First-principles data

Calculations on Nb12Ga3Ge (space group Pmmm) with r2SCAN yield a unscreened plasma energy of free electrons of 3.67 eV, a least unscreened plasma energy over polarisations of 3.60 eV, a lowest plasmon of 19.55 eV, a sunlight absorbed by an opaque piece of 37 %, a daylight through a 10 nm film of 18 % and a width of hyperbolic range of 0.00 eV. Calculations on Ta4CuP (space group P4/mcc) with r2SCAN yield a unscreened plasma energy of free electrons of 3.58 eV, a least unscreened plasma energy over polarisations of 3.38 eV, a lowest plasmon of 20.70 eV, a sunlight absorbed by an opaque piece of 42 %, a daylight through a 10 nm film of 15 % and a width of hyperbolic range of 0.00 eV. Calculations on Ca2Ir3Sn (space group R-3m) with r2SCAN yield a unscreened plasma energy of free electrons of 3.33 eV, a least unscreened plasma energy over polarisations of 3.11 eV, a lowest plasmon of 9.20 eV, a plasmonic quality −ε1/ε2 at 633 nm of 0.78, a sunlight absorbed by an opaque piece of 33 % and a daylight through a 10 nm film of 28 %. Calculations on Y4RhCu3 (space group Pmm2) with r2SCAN yield a unscreened plasma energy of free electrons of 3.40 eV, a least unscreened plasma energy over polarisations of 2.33 eV, a lowest plasmon of 12.31 eV, a plasmonic quality −ε1/ε2 at 633 nm of 0.48, a sunlight absorbed by an opaque piece of 39 % and a daylight through a 10 nm film of 34 %. With r2SCAN, we obtain for La3Ga3Ge2 (space group Cmcm) a unscreened plasma energy of free electrons of 2.48 eV, a least unscreened plasma energy over polarisations of 2.29 eV, a lowest plasmon of 13.32 eV, a sunlight absorbed by an opaque piece of 49 %, a daylight through a 10 nm film of 27 % and a width of hyperbolic range of 0.00 eV. Calculations on Mg4Ni2Sn5 (space group P2/m) with r2SCAN yield a unscreened plasma energy of free electrons of 5.82 eV, a least unscreened plasma energy over polarisations of 4.26 eV, a lowest plasmon of 13.44 eV, a plasmonic quality −ε1/ε2 at 633 nm of 0.65, a sunlight absorbed by an opaque piece of 24 % and a daylight through a 10 nm film of 16 %. Calculations on Sc6C2PS3 (space group C2/m) with r2SCAN yield a unscreened plasma energy of free electrons of 3.21 eV, a least unscreened plasma energy over polarisations of 2.94 eV, a lowest plasmon of 1.06 eV, a width of clear window above plasmon of 0.61 eV, a sunlight absorbed by an opaque piece of 64 % and a daylight through a 10 nm film of 38 %. With r2SCAN, we obtain for Ba2LaZn6 (space group P6/mmm) a unscreened plasma energy of free electrons of 3.56 eV, a least unscreened plasma energy over polarisations of 3.48 eV, a lowest plasmon of 10.51 eV, a plasmonic quality −ε1/ε2 at 633 nm of 1.0, a sunlight absorbed by an opaque piece of 34 % and a daylight through a 10 nm film of 48 %. Calculations on Nb4VB6 (space group Cmmm) with r2SCAN yield a unscreened plasma energy of free electrons of 4.54 eV, a least unscreened plasma energy over polarisations of 4.16 eV, a lowest plasmon of 22.85 eV, a sunlight absorbed by an opaque piece of 42 %, a daylight through a 10 nm film of 23 % and a width of hyperbolic range of 0.00 eV. With r2SCAN, we obtain for VNi4Zn (space group C2/m) a unscreened plasma energy of free electrons of 4.35 eV, a least unscreened plasma energy over polarisations of 3.29 eV, a lowest plasmon of 12.65 eV, a plasmonic quality −ε1/ε2 at 633 nm of 0.25, a sunlight absorbed by an opaque piece of 32 % and a daylight through a 10 nm film of 13 %. With r2SCAN, we obtain for FeRhIr4 (space group Pmmm) a unscreened plasma energy of free electrons of 5.96 eV, a least unscreened plasma energy over polarisations of 4.77 eV, a plasmonic quality −ε1/ε2 at 633 nm of 0.55, a sunlight absorbed by an opaque piece of 23 %, a daylight through a 10 nm film of 9 % and a width of hyperbolic range of 0.00 eV. Calculations on SrAg3Au8 (space group R3m) with r2SCAN yield a unscreened plasma energy of free electrons of 4.76 eV, a least unscreened plasma energy over polarisations of 4.32 eV, a plasmonic quality −ε1/ε2 at 633 nm of 1.0, a sunlight absorbed by an opaque piece of 34 %, a daylight through a 10 nm film of 38 % and a width of hyperbolic range of 0.00 eV. Calculations on LaPd3Ge2 (space group P63/mmc) with r2SCAN yield a unscreened plasma energy of free electrons of 5.14 eV, a least unscreened plasma energy over polarisations of 3.42 eV, a lowest plasmon of 6.34 eV, a plasmonic quality −ε1/ε2 at 633 nm of 0.24, a sunlight absorbed by an opaque piece of 39 % and a daylight through a 10 nm film of 36 %. With r2SCAN, we obtain for Hf2ZrIrN (space group Cmcm) a unscreened plasma energy of free electrons of 3.26 eV, a least unscreened plasma energy over polarisations of 2.52 eV, a lowest plasmon of 15.58 eV, a plasmonic quality −ε1/ε2 at 633 nm of 0.00, a sunlight absorbed by an opaque piece of 46 % and a daylight through a 10 nm film of 27 %. Calculations on Sc6CoAs2 (space group P-62m) with r2SCAN yield a unscreened plasma energy of free electrons of 2.05 eV, a least unscreened plasma energy over polarisations of 1.39 eV, a lowest plasmon of 15.71 eV, a sunlight absorbed by an opaque piece of 52 %, a daylight through a 10 nm film of 32 % and a width of hyperbolic range of 0.00 eV. Calculations on PtGe (space group C2/m) with r2SCAN yield a unscreened plasma energy of free electrons of 5.72 eV, a least unscreened plasma energy over polarisations of 5.44 eV, a lowest plasmon of 18.96 eV, a sunlight absorbed by an opaque piece of 42 %, a daylight through a 10 nm film of 21 % and a width of hyperbolic range of 0.00 eV. With r2SCAN, we obtain for Th4AmO10 (space group I4/mmm) a unscreened plasma energy of free electrons of 0.87 eV, a least unscreened plasma energy over polarisations of 0.01 eV, a lowest plasmon of 0.66 eV, a width of clear window above plasmon of 3.67 eV, a sunlight absorbed by an opaque piece of 86 % and a daylight through a 10 nm film of 91 %. Calculations on Mg4AgGa2 (space group Cmmm) with r2SCAN yield a unscreened plasma energy of free electrons of 6.57 eV, a least unscreened plasma energy over polarisations of 5.81 eV, a lowest plasmon of 11.43 eV, a plasmonic quality −ε1/ε2 at 633 nm of 0.40, a sunlight absorbed by an opaque piece of 26 % and a daylight through a 10 nm film of 16 %. Calculations on MgZr2In3 (space group Cmmm) with r2SCAN yield a unscreened plasma energy of free electrons of 4.16 eV, a least unscreened plasma energy over polarisations of 3.58 eV, a lowest plasmon of 13.56 eV, a sunlight absorbed by an opaque piece of 47 %, a daylight through a 10 nm film of 21 % and a width of hyperbolic range of 0.00 eV. With r2SCAN, we obtain for SrRh4Sb12 (space group Im-3) a unscreened plasma energy of free electrons of 1.99 eV, a lowest plasmon of 15.79 eV, a sunlight absorbed by an opaque piece of 49 %, a daylight through a 10 nm film of 14 % and a mean interband ε2 from 800 to 2500 nm of 13. Calculations on lead (Pb) (space group Im-3m) with r2SCAN yield a unscreened plasma energy of free electrons of 9.81 eV, a lowest plasmon of 12.19 eV, a plasmonic quality −ε1/ε2 at 633 nm of 1.1, a sunlight absorbed by an opaque piece of 19 %, a daylight through a 10 nm film of 22 % and a mean interband ε2 from 800 to 2500 nm of 16. Experimentally, Pb (Fm-3m) has a plasma energy of 7.36 eV (Drude fit by eye to infrared optical constants). Calculations on MnPd6Sn (space group P4/mmm) with r2SCAN yield a unscreened plasma energy of free electrons of 4.57 eV, a plasmonic quality −ε1/ε2 at 633 nm of 0.11, a sunlight absorbed by an opaque piece of 37 %, a daylight through a 10 nm film of 18 %, a width of hyperbolic range of 0.00 eV and a mean interband ε2 from 800 to 2500 nm of 37. Calculations on Rh4Pd5Ge4 (space group I4/m) with r2SCAN yield a unscreened plasma energy of free electrons of 3.27 eV, a least unscreened plasma energy over polarisations of 2.95 eV, a lowest plasmon of 16.11 eV, a plasmonic quality −ε1/ε2 at 633 nm of 0.05, a sunlight absorbed by an opaque piece of 41 % and a daylight through a 10 nm film of 25 %. With r2SCAN, we obtain for Sc2Ir5B2P (space group P4/mbm) a unscreened plasma energy of free electrons of 3.95 eV, a least unscreened plasma energy over polarisations of 2.44 eV, a lowest plasmon of 21.90 eV, a sunlight absorbed by an opaque piece of 47 %, a daylight through a 10 nm film of 19 % and a width of hyperbolic range of 0.00 eV. Calculations on Ca2Ir2Ga3Al (space group Cm) with r2SCAN yield a unscreened plasma energy of free electrons of 4.74 eV, a least unscreened plasma energy over polarisations of 2.62 eV, a lowest plasmon of 14.61 eV, a plasmonic quality −ε1/ε2 at 633 nm of 0.74, a sunlight absorbed by an opaque piece of 41 % and a daylight through a 10 nm film of 40 %. With r2SCAN+rVV10, we obtain for NaBi (space group P4/mmm) a unscreened plasma energy of free electrons of 7.66 eV, a least unscreened plasma energy over polarisations of 3.35 eV, a lowest plasmon of 3.65 eV, a width of clear window above plasmon of 0.28 eV, a plasmonic quality −ε1/ε2 at 633 nm of 9.0 and a sunlight absorbed by an opaque piece of 25 %. With r2SCAN, we obtain for HoIrSi (space group Pnma) a unscreened plasma energy of free electrons of 2.73 eV, a least unscreened plasma energy over polarisations of 2.26 eV, a lowest plasmon of 18.14 eV, a sunlight absorbed by an opaque piece of 53 %, a daylight through a 10 nm film of 32 % and a width of hyperbolic range of 0.00 eV. Calculations on FeRuRh2 (space group P4/mmm) with r2SCAN yield a unscreened plasma energy of free electrons of 5.14 eV, a least unscreened plasma energy over polarisations of 2.86 eV, a lowest plasmon of 9.17 eV, a plasmonic quality −ε1/ε2 at 633 nm of 0.58, a sunlight absorbed by an opaque piece of 24 % and a daylight through a 10 nm film of 8 %. With r2SCAN, we obtain for Zn3Ga7 (space group C2/m) a unscreened plasma energy of free electrons of 9.94 eV, a least unscreened plasma energy over polarisations of 8.87 eV, a lowest plasmon of 13.40 eV, a plasmonic quality −ε1/ε2 at 633 nm of 1.8, a sunlight absorbed by an opaque piece of 11 % and a daylight through a 10 nm film of 11 %. With r2SCAN, we obtain for Y2Rh4Ga5 (space group Fmmm) a unscreened plasma energy of free electrons of 2.85 eV, a least unscreened plasma energy over polarisations of 2.40 eV, a lowest plasmon of 15.20 eV, a plasmonic quality −ε1/ε2 at 633 nm of 0.03, a sunlight absorbed by an opaque piece of 47 % and a daylight through a 10 nm film of 30 %. With r2SCAN, we obtain for CaMgRh4 (space group F-43m) a unscreened plasma energy of free electrons of 4.93 eV, a lowest plasmon of 9.65 eV, a plasmonic quality −ε1/ε2 at 633 nm of 0.97, a sunlight absorbed by an opaque piece of 28 %, a daylight through a 10 nm film of 23 % and a mean interband ε2 from 800 to 2500 nm of 57. Calculations on Sc4FeGa12 (space group Im-3m) with r2SCAN yield a unscreened plasma energy of free electrons of 3.95 eV, a lowest plasmon of 14.67 eV, a plasmonic quality −ε1/ε2 at 633 nm of 0.16, a sunlight absorbed by an opaque piece of 36 %, a daylight through a 10 nm film of 19 % and a mean interband ε2 from 800 to 2500 nm of 52.